Simulation summary

Crystal; Symmetry; measured; Functional; Remark; Formation energy from the elements [eV/atom]
scacchite (manganese(II) chloride); -; formation enthalpy = -482.4 kJ/mol (298 K); RPBE; -; -1.15
trirutile-type magnesium tantalate; -; -; HSE06; -; -2.97
erlichmanite (osmium disulfide); -; formation enthalpy = -34.9 kcal/mol (298 K); r2SCAN+rVV10; -; -0.53
Tl4Ta2S11; No. 2; -; PBEsol; -; -0.57
Ca3Cr2Si3O12; No. 230; formation enthalpy = -6034.6 kJ/mol (uvarovite, 298 K); r2SCAN; -; -3.10
Tl2Hg3Se4; No. 15; -; OFR2; -; -0.30
CoS2 (cobalt disulfide); No. 205; formation enthalpy = -134 kJ/mol (cubic); r2SCAN; -; -0.46
Co2MnGe; No. 225; formation enthalpy = -126.4 kJ/mol (powder, 298 K, high-temperature direct synthesis calorimetry); vdW-DF3-opt2; -; -0.23
kyawthuite (bismuth antimonate); -; -; RPBE; -; -1.16
C14 CaMg2; -; formation enthalpy = -39.4 kJ/mol (Laves phase, 298 K, acid solution calorimetry); MS2; -; -0.12
Li(H2SeO3)(HSeO3); Pc; formation enthalpy = -1371.7 kJ/mol (single crystal, 298.15 K, solution calorimetry); HSE06; -; -1.05
Tl2Hg3Te4; No. 15; -; r2SCANh; -; -0.29
Mn3Ta2O8; No. 88; -; PBE+D3; D3 may have made this false; -2.22
InVO4 (indium vanadate); No. 63; -; vdW-DF2; -; -2.30
NdN (neodymium nitride); No. 225; formation enthalpy = -327 kJ/mol (rock salt); r2SCAN+D4; -; -1.66
monoclinic cesium dihydrogen phosphate; No. 11; formation enthalpy = -374 kcal/mol (298 K); PBEsol; -; -1.92
V5Ge3; No. 140; formation enthalpy = -331.8 kJ/mol (tetragonal, 298 K); vdW-DF-cx; -; -0.43
rock-salt YSb; Fm-3m; formation enthalpy = -53 kcal/mol (NaCl type); r2SCANh; -; -1.45
Heusler Mn2VGa; No. 225; -; r2SCAN+D3; -; -0.32
spinel FeV2O4; -; -; PBE+D3; D3 may have made this false; -1.93
1T-CrTe2; P-3m1; -; rev-vdW-DF2; -; -0.17
fluorite-type SrCl2; Fm-3m; formation enthalpy = -828.9 kJ/mol (cubic, 298 K); MS2; -; -2.66
CsGdZnTe3; No. 63; -; r2SCAN; -; -1.31
YNiC2; No. 38; -; vdW-DF3-opt2; -; -0.43